We ran r²SCAN on Dy2Te4O11 (C2/c) and found that its atomic volume is 14.5 Å³/atom. Experiment gives it a volume of 14.40 Å³/atom (diffraction). We ran r2SCAN+rVV10 on monoclinic RbK3Au2Sb2 (rubidium potassium gold antimonide) (Pm, no. 6) and found that its atomic volume is 33.8 Å³/atom. We ran r²SCAN on NiGa2Al6 (P-62m) and found that its atomic volume is 15.8 Å³/atom. When monoclinic Tl3DySb2S6 (C2/m, no. 12) is calculated with r2SCAN+rVV10, the atomic volume is 25.6 Å³/atom. When rhombohedral Ca-Co compound CaCo3 (R-3m, no. 166) is calculated with r²SCAN, the atomic volume is 14.9 Å³/atom. We ran r²SCAN on orthorhombic Ca2C3 (calcium carbide) (Fdd2, no. 43) and found that its atomic volume is 16.1 Å³/atom. We ran r2SCAN+U on TlPuSn2Cl8 (P-1) and found that its atomic volume is 32.5 Å³/atom. We ran r²SCAN on orthorhombic Ti-Mn compound Ti3Mn (Immm, no. 71) and found that its atomic volume is 15.2 Å³/atom.